DFT results

| Formula | Space group | System | observed | Functional | Remark | V/N [Å3/atom] |
|---|---|---|---|---|---|---|
| GeTiO3 | P4mm | - | - | DFT-PBEsol | - | 12.3 |
| AgSe | C2/c | - | - | PET-OMAD-S (machine-learned potential) | doubtful: it relaxed to a cell whose proportions differ from the given one's by over 8% | 19.5 |
| MgCu2-type ZrW$_{2}$ | - | biaxially strained by -3.6% in the (001) plane | unstrained ZrW2 (Fd-3m): volume 18.51 Å³/atom (diffraction) | MACE-MPA-0 (machine-learned potential) | - | 18.2 |
| magnesium titanium trioxide | P4mm, No. 99 | - | MgTiO3 (R-3): volume 10.26 Å³/atom (diffraction) | DFT-PBEsol | - | 12.2 |